Computed values

crystal & symmetry & system & method & remark & result & experiment \\
\hline
GeSi4C5 & P3m1 & +0.5% biaxial strain in the (0001) plane & PBE+D3 & - & electron band mass 0.34 m₀ & - \\
CaV$_{4}$Sb$_{12}$ & Im-3, no. 204 & - & DFT (PBE) & - & a 9.635 Å & - \\
In$_{2}$Ga$_{3}$AlP$_{6}$ & Cm, no. 8 & - & DFT (PBEsol) & - & electron band mass 0.17 m₀ & - \\
Pt$_{3}$TeSe$_{5}$ & Cm, no. 8 & under biaxial strain of -0.8% in the (010) plane & PBE+D3(BJ) & - & a 11.68 Å; b-axis length 3.842 Å; cell length c 8.136 Å; volumetric mass density 10.09 g cm⁻³; mean distance to the closest neighbouring atom 2.538 Å; shortest center-to-vertex distance in the Te coordination polyhedron 2.636 Å & - \\
Cu3In2AlO6 & P-3m1 & -0.5% biaxial strain in the (10-10) plane & DFT (PBEsol) & doubtful & harmonic average of the effective mass of holes over crystal directions 2.277 m₀ & - \\
delta-AuSn & P63/mmc & -3% biaxial strain in the (11-20) plane & DFT (PBEsol) & - & mean density of states in a window of roughly ±0.2 eV centred on E$_{F}$ 0.341 states/eV per atom; strain energy 17.49 meV atom⁻¹; avg. in-plane stress (+ = tension) -4.286 GPa & - \\
PbBi & P-6m2, no. 187 & - & LAK & - & enthalpy of formation 0.2 eV atom⁻¹ & - \\
Ca$_{2}$ZnO$_{2}$Cl$_{2}$ & I4/mmm, no. 139 & at 15 gigapascals & PBE0@PBE & - & theoretical band gap 4.5 eV & - \\
GaAs & - & - & GFN1-xTB (tight binding) & - & volume 24 Å3/atom & volume 22.59 Å³/atom (diffraction) \\
Fe$_{4}$Co$_{3}$Pd & Im-3m, no. 229 & - & EAM (force field) & without LO-TO splitting & maximum zone-center phonon frequency (no LO-TO splitting) 322 cm-1 & - \\
TaNbN$_{2}$ & P3m1, no. 156 & - & DFT (PBEsol) & - & mean density of states in a window of roughly ±0.2 eV centred on E$_{F}$ 0.247 states/eV per atom; Fermi velocity averaged over the Fermi surface 3.302 10⁵ m/s & - \\
Y2ScNb & Pmm2 & - & PET-MAD-S 1.6 (machine-learned potential) & without LO-TO splitting & maximum zone-center phonon frequency (no LO-TO splitting) 205 cm-1 & - \\
HfCoSi$_{2}$ & Immm, no. 71 & - & DFT (PBE) & - & enthalpy of formation -0.7 eV atom⁻¹ & - \\
LaFe$_{3}$Sn$_{2}$ & P6/mmm, no. 191 & under biaxial strain of +1.6% in the (0001) plane & RPBE & - & mean density of states in a window of roughly ±0.2 eV centred on E$_{F}$ 0.925 states/eV per atom; spin polarisation near the Fermi level -16.15 %; largest atomic spin magnetic moment 2.398 μB & - \\
chalcopyrite MgSiP$_{2}$ & - & -1.6% axial strain in the [001] direction & DFT (PBEsol) & doubtful & mean high-frequency relative permittivity 8.898; static refractive index n(0) averaged over directions 2.983 & unstrained MgSiP2 (I-42d): electronic permittivity 7.423 (single crystal, in the basal plane, ellipsometry) \\
MgAg$_{2}$In & Fm-3m, no. 225 & lattice fixed to that of LiAg$_{2}$In & DFT (PBEsol) & - & frequency of the lowest Γ-point optical mode (negative values denote imaginary frequencies) 103.3 cm-1 & - \\
AlTaO$_{4}$ & Cmmm, no. 65 & - & r²SCAN+rVV10 & doubtful: it includes the strain energy of another functional's geometry & relative energy E$_{rel}$ (reference: C2/m structure) 31.52 meV atom⁻¹ & - \\
Tl$_{3}$ClBr$_{2}$ & P-6m2, no. 187 & - & DFT (PBE) & - & enthalpy of formation -1.0 eV atom⁻¹ & - \\
Fe$_{9}$CoPd$_{2}$ & P4/mmm, no. 123 & under biaxial strain of +1.5% in the (001) plane & PET-OMat-S (machine-learned potential) & - & strain energy 1.552 meV atom⁻¹; avg. in-plane stress (+ = tension) 1.339 GPa & - \\
HfSi$_{2}$N$_{4}$ & Pm, no. 6 & lattice fixed to that of GeSi$_{2}$N$_{4}$ & GFN1-xTB (tight binding) & - & theoretical band gap 1.7 eV & - \\
BaSrTi$_{2}$O$_{6}$ & R3m, no. 160 & under biaxial strain of +1% in the (0001) plane & DFT (PBEsol) & - & a 5.629 Å; cell length c 13.62 Å; volumetric mass density 5.553 g cm⁻³; mean distance to the closest neighbouring atom 2.061 Å; shortest center-to-vertex distance in the Sr coordination polyhedron 2.695 Å; longest Sr–neighbour distance in the first coordination sphere 2.891 Å & - \\
Sn2Ge2SSe3 & Pm & at 1.5 GPa & r²SCAN+rVV10 & - & longest Sn–neighbour distance in the first coordination sphere 2.750 Å; volume strain ε$_{V}$ -4.535 % & - \\
InAlP$_{2}$ & Ima2, no. 46 & - & DFT (PBEsol) & - & volumetric mass density 3.713 g cm⁻³; mean distance to the closest neighbouring atom 2.410 Å; a 8.016 Å; b-axis length 8.019 Å; cell length c 11.34 Å & - \\
RuCoCu$_{4}$Al$_{6}$ & P2/m, no. 10 & - & DFT (LDA) & - & mean density of states in a window of roughly ±0.4 eV centred on E$_{F}$ 0.431 states/eV per atom & - \\